Calculated properties

Crystal & Symmetry & Case & Method & Remark & Result & lab value \\
\hline
MoAg & Cmmm & - & r2SCAN & - & longest Mo–X distance (X = first-shell neighbor) 3.113 angstrom & - \\
Ga$_3$Al$_3$N$_4$P$_2$ & Cm & (001) biaxial strain, ε = -2.4% & rev-vdW-DF2 & - & average DOS within approximately ±0.4 eV of the Fermi level 0.042 states/eV per atom & - \\
KAu$_3$NI & P3m1 & - & PET-OMAD-S (machine-learned potential) & - & shear modulus (VRH average) 7.86 GPa; polycrystalline Young's modulus (Hill) 21.14 GPa; C$_{11}$ 52.85 GPa; C$_{12}$ 41.08 GPa; C$_{13}$ 11.69 GPa; C$_{33}$ 18.14 GPa & - \\
KBaTi$_2$O$_6$ & P4/mmm & (001) biaxial strain, ε = +2.4% & LDA & - & average DOS within approximately ±0.2 eV of the Fermi level 0.498 states/eV per atom; strain-induced change in total energy 13.97 meV atom⁻¹; average in-plane stress (tensile positive) 7.755 GPa & - \\
KLi$_2$BN$_2$ & I4/mmm & - & r2SCAN & - & formation energy -0.91 eV per atom & - \\
ordered PtS$_{0.5}$Se$_{1.5}$ & - & free-standing 2D crystal, -1% equibiaxial in-plane strain & PBEsol & - & strain-induced change in total energy 2.561 meV atom⁻¹; average in-plane stress (tensile positive) -1.025 N/m & - \\
Cd$_2$AsCl & P3m1 & at 3 GPa & PBEsol & - & volume per atom 24.7 Å^3/atom & - \\
CaCeZr$_2$O$_7$ & Imma & (100) biaxial strain, ε = +1.5% & MACE-MPA-0 (machine-learned potential) & - & volume per atom 14.2 Å^3/atom & - \\
MgCoTe$_2$ & P-4m2 & - & r2SCAN & not the ground state; doubtful: it includes the strain energy of another functional's geometry & formation energy -0.36 eV per atom & - \\
LaAlO$_3$ & Imma & (001) biaxial strain, ε = +3.6% & PBE & - & volume per atom 11.8 Å^3/atom & unstrained LaAlO3 (Pm-3m): volume = 11.11 Å³/atom (diffraction) \\
Cr$_2$MnSb$_3$ & P-3m1 & (0001) biaxial strain, ε = -0.5% & PBEsol & - & out-of-plane strain ε$_⊥$ for the (0001) orientation 0.369 % & - \\
TiSiC2 & P3m1 & -2.4% biaxial strain in the (0001) plane & RPBE & doubtful & electron effective mass m* 0.41 m0 & - \\